crystal & symmetry & case & measured & method & remark & result \\
\hline
Pd₆ZnZr(1 1 0) slab & No. 123 & - & - & r2SCAN & - & γ_surf 1.78 J/m^2 \\
GdLiMg₅O₁₂Sr₅ & No. 2 & - & - & r2SCAN & - & atomic volume 13.0 Å3/atom \\
hexagonal perovskite Ba₃LaO₉Ru₂ & - & - & ordered moment = 1.3 μB (6-layer polytype, for Ru, 1.5 K, neutron powder diffraction) & r2SCAN & - & maximum on-site magnetic moment 1.36 μ_B; Js 0.00 T; ferromagnetic stabilization energy relative to the lowest competing magnetic order -10 meV per magnetic atom \\
B₂MgN₂ & No. 166 & - & - & HISS & - & computed HISS band gap 3.72 eV; computed excess of the smallest direct bandgap over the fundamental bandgap at the HISS level 2.71 eV \\
Mo₃Sb₅Te₂ & No. 139 & - & - & r²SCAN+rVV10 & - & atomic volume 22.1 Å3/atom \\
La5Al3Ti3O18 & P-1 & - & - & HSE06 & - & computed band-gap energy 4.85 eV \\
CuLa₂O₆Sc & No. 14 & - & - & r2SCAN & - & maximum on-site magnetic moment 1.03 μ_B; Js 0.00 T; ferromagnetic stabilization energy relative to the lowest competing magnetic order -18 meV per magnetic atom \\
AgS₃ & No. 5 & - & - & r²SCAN+rVV10 & - & formation energy from the elements 0.04 eV/atom \\
AlSb & F-43m & (211) surface & - & r²SCAN+rVV10 & may be polar & γ_surf 1.02 J/m^2 \\
Mg₂Se₄Sn & No. 91 & - & - & r²SCAN+rVV10 & - & total magnetic moment per atom 0.00 μ_B/atom \\
ordered TiTa₀.₅Nb₀.₅C₂ & No. 13 & - & - & r2SCAN & - & total magnetic moment per atom 0.00 μ_B/atom \\
La3CoSi5 & R32 & - & - & revTPSS & - & density ρ 5.51 g/cc; N(EF) 0.59 per eV per atom \\
CuSi₂Ti₂Zn(1 2 0) slab & No. 31 & slab: large & - & learned potential, on a structure that it relaxed and DFT didn't & - & hydrogen adsorption energy predicted by a machine-learning interatomic potential on a structure optimised by the potential rather than by DFT -0.17 eV \\
Mg3SnO2(PO4)2 & P21/c & - & - & r²SCAN+rVV10 & - & atomic volume 11.5 Å3/atom \\
AlGdIn₁₄Sb₃₂Sn₈Zn₈ & No. 81 & - & - & r²SCAN+rVV10 & - & atomic volume 32.9 Å3/atom \\
Ti2FeCo5 & P4/mmm & - & - & r2SCAN & - & total magnetic moment per atom 1.05 μ_B/atom \\
Ca₂FeGaO₆ & No. 14 & - & - & r²SCAN+rVV10 & - & atomic volume 10.4 Å3/atom \\
Rb2ZnBeFeTe4 & C2/c & - & - & r²SCAN+rVV10 & - & formation energy from the elements -0.69 eV/atom \\
KNbO₂ & No. 187 & - & - & r²SCAN+rVV10 & - & computed minimum direct band gap 1.77 eV \\
post-titanite CaGe₂O₅ & - & - & CaGe2O5 (P1): volume = 11.28 Å³/atom (diffraction) & HSE06 & - & atomic volume 10.9 Å3/atom \\
AgAl₄(0001) slab & No. 166 & - & - & r2SCAN & - & γ_surf 0.98 J/m^2 \\
WRe2N & P-6m2 & (0001) surface & - & r2SCAN & - & γ_surf 1.55 J/m^2 \\
carborundum & No. 61 & - & SiC (3C, F-43m): smallest direct gap = 5.8 eV (X5v-X1c critical point transition, assigned with band calculation, reflectivity); SiC (hexagonal, P63mc): density = 3.21 g/cm³ (293 K) & HSE06 & - & computed minimum direct band gap 3.28 eV; density ρ 3.20 g/cc; decomposition energy (negative if stable) 40 meV/atom \\
DyKO₄Si & No. 62 & - & - & a fit to the RPA's screening (on r²SCAN's bands) & - & screening parameter μ 1.39 Å⁻¹ \\
FeSi & Pm-3m & (221) surface, no spin & - & r2SCAN & - & workfunction 4.68 eV \\
As₂Ba₂S₆Zn & No. 4 & - & - & optB86b-vdW & - & atomic volume 27.1 Å3/atom \\
Mg₃Mo₇O₂₄ & No. 7 & - & - & r²SCAN+U & - & total magnetic moment per atom 0.00 μ_B/atom \\
Tb2MgNi2 & P4/mbm & - & - & r2SCAN & - & atomic volume 20.1 Å3/atom \\
LiCaN & Pnma & - & - & r2SCAN & - & atomic volume 14.1 Å3/atom \\
Mn₄NiSn₄ & No. 124 & - & - & r2SCAN & - & density ρ 6.66 g/cc; cohesion energy 3.38 eV/atom; N(EF) 0.305 per eV per atom \\
Ba4Ni3Cr(P2O7)4 & P1 & - & - & r²SCAN+U & - & formation energy from the elements -2.58 eV/atom \\
Ti5Fe2Ru8Sn2Si3 & C2/m & - & - & r²SCAN+rVV10 & - & fully quasi-harmonic mean linear thermal expansivity at T = 300 K computed with r2SCAN 6.9 ppm/°C; degree of cancellation of the positive thermal expansivity contribution by negative-γ phonon modes at T = 300 K (r2SCAN meta-GGA) 0.00 % \\